Computed values

As measured, unstrained Bi2Pd (I4/mmm) has a volume of 24.46 Å³/atom (diffraction). LDA predicts that beta-Bi$_2$Pd ((001) plane strained biaxially by +1.2%) has an atomic volume of 24.1 Å3/atom.
PBEsol predicts that cubic La$_3$InB (lanthanum indium boride) (Pm$\bar{3}$m, cubic) has a bulk modulus B$_0$ of 50 GPa.
SCAN gives rhombohedral Li$_2$ZrMoO$_6$ (lithium zirconium molybdenum oxide) (R3, rhombohedral) a calculated lowest direct band-gap energy E$_{dir}$ of 3.017 eV.
PBE gives monoclinic Mg$_2$GeSiN$_4$ (Pc, monoclinic) ([010] axis strained uniaxially by -0.75%) an atomic volume of 11.4 Å3/atom.